Crystal & Space group & System & Method & Remark & Result & experiment \\
\hline
YZn & Pm-3m & on the lattice of LaZn & DFT-PBEsol & - & N(E) within ~0.2 eV of EF 1.139 states/eV per atom; GH 27.16 GPa; Young's modulus (Voigt–Reuss–Hill average) 65.23 GPa; second-order elastic constant C11 65.41 GPa; second-order elastic constant C12 21.83 GPa; second-order elastic constant C44 31.46 GPa & unstrained YZn (Pm-3m): C11 94 GPa, C12 46.5 GPa (single crystal, single-crystal measurement), C44 47.3 GPa (single crystal, single-crystal measurement) \\
CsCeO2 & No. 123 & +1% uniaxial deformation along [001] & DFT (LDA) & - & magnetic moment per atom 0.06 μB/atom & - \\
CsCl-type MgRh & Pm-3m & - & AM05 & - & calculated VBM–CBM gap 0.00 eV & - \\
In2ScAlN4 & No. 8 & -1% uniaxial deformation along [100] & DFT (r2SCAN) & - & mh* (harmonic average over directions) 1.284 m_0; E(ε) − E(0) 0.826 meV atom⁻¹; σ (uniaxial, tension positive) -1.788 GPa & - \\
Zr2TiMoN4 & No. 119 & (001) in-plane biaxial strain of -1% & DFT (r2SCAN) & - & volume per atom 10.8 Å3/atom & - \\
Pt3Zn3SnSb & No. 25 & - & PET-MAD-S 1.6 (machine-learned potential) & doubtful: it relaxed to a cell whose proportions differ from the given one's by over 8%; without LO-TO splitting & ω_max(Γ) 212 cm-1 & - \\
cubic CsPbBr3 & - & pressurized to 2 GPa & HSE06@PBE & - & calculated VBM–CBM gap 1.82 eV & - \\
KMnAsO4 & No. 33 & - & PBE+U & - & lattice parameter along the a axis 8.991 Å; cell parameter along the b axis 10.02 Å; lattice constant c 5.355 Å & - \\
rhombohedral BiFeO3 & R3c & - & DFT-PBE & not the ground state & volume per atom 12.4 Å3/atom & volume 12.47 Å³/atom (295 K, diffraction) \\
MgSi2O4 & Imma & - & MACE-MPA-0 (machine-learned potential) & - & min. optical phonon freq. at Γ (imag. as negative) 114.0 cm-1 & - \\
NbReS2Se2 & No. 156 & - & rev-vdW-DF2 & - & N(E) within ~0.2 eV of EF 0.783 states/eV per atom & - \\
PtOS & No. 129 & - & PET-OMat-S (machine-learned potential) & - & min. optical phonon freq. at Γ (imag. as negative) -334.5 cm-1 & - \\
In2PCl & No. 187 & - & DFT (r2SCAN) & - & calculated smallest valence-to-conduction band gap at the same k-point 0.884 eV & - \\
Sr2HfTiO6 & No. 25 & (001) in-plane biaxial strain of +2.4% & DFT-PBEsol & - & average electron effective mass 1.16 m_0 & - \\
LiI & No. 225 & pressurized to 4 GPa & PET-OMat-S (machine-learned potential) & - & volume per atom 23.5 Å3/atom & LiI (Fm-3m) at ambient pressure: volume 27.00 Å³/atom (diffraction) \\
TiIr2NbO8 & Cmmm & at 4 GPa & revPBE & - & N(E) within ~0.4 eV of EF 0.337 states/eV per atom & - \\